We ran r2SCAN on NbW2Mo (space group Immm) and found that its bulk elastic modulus is 271 GPa.

When NaLi7 (space group Im-3m, no. 229) is calculated with PET-OMat-S (machine-learned potential), the bulk elastic modulus is 12 GPa.

We ran PET-OMat-S+D3(BJ) (machine-learned potential) on Be3Se2S (space group C2/m, no. 12) and found that its bulk elastic modulus is 38 GPa.

When Ti2V2N (space group P4/mmm, no. 123) is calculated with PET-OMAD-S (machine-learned potential), the bulk elastic modulus is 189 GPa.

When Zr2RuGa3 (space group P63/mmc, no. 194) is calculated with PET-OMat-S (machine-learned potential), the bulk elastic modulus is 134 GPa.

We ran SevenNet-0 (machine-learned potential) on Pd7Cu4In (space group P-1, no. 2) and found that its bulk elastic modulus is 149 GPa.

When NbIr3 (space group P63/mmc, no. 194) is calculated with PBEsol, the bulk elastic modulus is 346 GPa.

We ran PET-MAD-S 1.6 (machine-learned potential) on Na3Sr3AsSb2 (space group P-62m) and found that its bulk elastic modulus is 31 GPa.

When NaAg3ZrSe4 (space group P-43m, no. 215) is calculated with GAM, the bulk elastic modulus is 21 GPa.

When Ba2SrO3 (space group Fddd) is calculated with MACE-MPA-0 (machine-learned potential), the bulk elastic modulus is 68 GPa.

When Pt3Sn4 (space group R-3m, no. 166) is calculated with MACE-MPA-0 (machine-learned potential), the bulk elastic modulus is 102 GPa.

We ran PBEsol on Zr2Ir2NiCuAl2 (space group P-4m2, no. 115) and found that its bulk elastic modulus is 187 GPa.

We ran r2SCAN on Sr2YAgSe4 (space group P2/m, no. 10) and found that its bulk elastic modulus is 54 GPa.

We ran PBEsol on Hf6MoAl (space group I4/mmm, no. 139) and found that its bulk elastic modulus is 126 GPa.

When MgYPdAu (space group F-43m, no. 216) is calculated with PET-OMAD-S (machine-learned potential), the bulk elastic modulus is 92 GPa.

When Al3Ga3P5As (space group P1) is calculated with GFN1-xTB (tight binding), the bulk elastic modulus is 63 GPa.

We ran PET-OMat-S (machine-learned potential) on W2HfTiSi2Ge6 (space group C2) and found that its bulk elastic modulus is 147 GPa.

When LaAuS2 (space group Pmma, no. 51) is calculated with PET-MAD-S 1.6 (machine-learned potential), the bulk elastic modulus is 52 GPa.

When HfTe4 (space group P4/mcc) is calculated with PBEsol, the bulk elastic modulus is 30 GPa.

When BaCoSi (space group P4/nmm, no. 129) is calculated with PBEsol, the bulk elastic modulus is 29 GPa.

We ran HSE06 on Cr3Si-type V3Pt and found that its bulk elastic modulus is 249 GPa.

When Sr3SiCl2 (space group Immm) is calculated with PET-MAD-S 1.6 (machine-learned potential), the bulk elastic modulus is 27 GPa.

We ran PET-OMat-S (machine-learned potential) on Ni8Cu3 (space group C2/m) and found that its bulk elastic modulus is 190 GPa.

We ran PET-OMat-S (machine-learned potential) on ZrTi3Mn2 (space group P4/mmm) and found that its bulk elastic modulus is 122 GPa.

We ran PET-OMAD-S (machine-learned potential) on ScAgGa (space group P-6m2, no. 187) and found that its bulk elastic modulus is 90 GPa.

When TaNb6Co6 (space group R-3m, no. 166) is calculated with r2SCAN, the bulk elastic modulus is 227 GPa.

When ScNi3PtAu (space group R3m, no. 160) is calculated with MACE-MPA-0 (machine-learned potential), the bulk elastic modulus is 159 GPa.

We ran PET-MAD-S 1.6+D3(BJ) (machine-learned potential) on GaSe (space group Cm, no. 8) and found that its bulk elastic modulus is 33 GPa. In the lab, GaSe (P-6m2) shows a bulk modulus of 34 GPa (give or take 2, by compression).

We ran PET-OMat-S (machine-learned potential) on Mg3ZnLa4Sn4 (space group C2/m) and found that its bulk elastic modulus is 50 GPa.

We ran Stillinger-Weber (force field) on Cd4ZnSe4S (space group P1, no. 1) and found that its bulk elastic modulus is 58 GPa.

We ran PBEsol on Ba3Au2Ge4 (space group C2/m, no. 12) and found that its bulk elastic modulus is 53 GPa.

We ran PBEsol on YAu6Al (space group C2/m, no. 12) and found that its bulk elastic modulus is 138 GPa.